Calculated properties

crystal	space group	case	experimental value	functional	remark	result
monoclinic GaDy3Te2	C2/m, #12	-	-	r2SCAN	-	V/N 28 Å³/atom
orthorhombic Os3Co	Pmmm, #47	-	-	r2SCAN	-	site magnetic moment (max.) 1.72 μ_B; magnetisation μ_0M 0.06 T; magnitude of the spin polarisation of the Fermi-level density of states 3 %; energy by which FM order is favored over the best competing order -16 meV per magnetic atom
tetragonal SnBeAg2S4	I-4, #82	temperature: 300, grain: 20, mass of: Be, mass: 112.0	-	Boltzmann equation in r2SCAN, with Be's mass set to 112	-	Tr(κ_ph)/3 at room temperature from the phonon Boltzmann equation at the r2SCAN level, with one atomic species assigned a different mass 1.21 W/(m K); phonon thermal conductivity κ_ph in the highest-κ direction at room temperature, from the Boltzmann equation with r2SCAN and a modified mass for one element 1.26 W/(m K); lattice thermal conductivity along the least conductive direction at room temperature (BTE, r2SCAN, one element's atomic mass modified) 1.12 W/(m K); κ_lat anisotropy ratio (max/min) at room temperature from the r2SCAN phonon BTE with mass substitution on a single element 1.12; orientationally averaged lattice thermal conductivity κ_l at room temperature with monoisotopic elements and mass substitution on one species (Peierls–Boltzmann equation, r2SCAN) 1.22 W/(m K); mean relative phonon linewidth at room temperature (BTE, r2SCAN, one element's mass changed) 2.92 %
defect chalcopyrite In2ZnSe4	-	-	-	r2SCAN+rVV10	-	κ_ph,a (300 K, r2SCAN BTE) 4.74 W/(m K); phonon thermal conductivity along b at room temperature from r²SCAN Boltzmann transport calculations 4.74 W/(m K); phonon thermal conductivity along the c axis at room temperature from r2SCAN Boltzmann transport calculations 5.12 W/(m K); phonon MFP at 50% of cumulative κ_L at room temperature from the Boltzmann transport equation with r2SCAN 67.7 nm; isotope-pure κ_ph at room temperature, averaged over directions (BTE, r2SCAN) 4.95 W/(m K); 4-phonon to total scattering rate ratio for heat-carrying modes (phonon BTE, r2SCAN, 300 K) 10.2 %
orthorhombic GaCa2SbN4	Pmn2_1, #31	-	-	r2SCAN	-	formation energy per atom -0.6 eV/atom
orthorhombic Sn2AgTe3	Immm, #71	-	-	r2SCAN, with independent particles	-	imaginary part of the film's refractive index at 365 nm 3.55; thin-film refractive index (n) at λ = 365 nm 1.69
tetragonal Pt3CaGe	P4/nmm, #129	-	-	r2SCAN+rVV10	-	compression modulus 152 GPa
orthorhombic In4Se3	Pnnm, #58	-	Young's modulus = 47 GPa (ultrasonic pulse-echo)	r2SCAN	-	elastic shear modulus 16 GPa; Young modulus 41 GPa
monoclinic MoIrO6	P2_1/c, #14	-	-	r2SCAN	-	site magnetic moment (max.) 0.56 μ_B; magnetisation μ_0M 0.00 T; magnitude of the spin polarisation of the Fermi-level density of states 0.00 %; energy by which FM order is favored over the best competing order -61 meV per magnetic atom
monoclinic InLiGe2O6 (110) surface	C2/c, #15	-	-	r2SCAN+rVV10	-	surface energy γ 1.1 J/m^2
cubic CoMn3Si	P2_13, #198	-	-	r2SCAN+DMFT at 600 K with a fixed double counting, paramagnetic, with an assumed rate for phonons	-	ρ_DMFT(600 K) 154 μΩ·cm; paramagnetic-state thermoelectric power at 600 K from dynamical mean-field theory -2 μV/K
orthorhombic TiBaOF4	Pbcn, #60	-	-	HSE06, of the electrons alone, at long wavelengths	-	Δn 0.314; optical refractive index 1.657
monoclinic In3PtBa2	Cm, #8	-	-	the bands' velocities (r2SCAN, with PBEsol's spin-orbit correction)	-	bare plasma frequency from the r2SCAN functional, after any correction for spin-orbit effects 2.49 eV
tetragonal Si3P4	I-42m, #121	-	-	r2SCAN	-	total magnetic moment per atom 0.0 μ_B/atom
rhombohedral Zr3Sc5N8	R-3m, #166	-	-	r2SCAN, with independent particles	-	imaginary part of the film's refractive index at 365 nm 0.66; thin-film refractive index (n) at λ = 365 nm 2.56
rhombohedral InGeSe	R-3m, #166	wavelength: 850, thickness: 600, diameter: 5, bias: 1.2, gap: HSE06, bands: hse06, electron mobility: 270	-	a photodiode's simulation (drift-diffusion from r2SCAN+rVV10 and HSE06, with an input set by hand)	with an input set by hand	photodetector bandwidth 49.79 GHz; quantum efficiency η at λ = 850 nm 83 %; bandwidth-efficiency product 41.51 GHz; J_sat 10665.6 A/cm²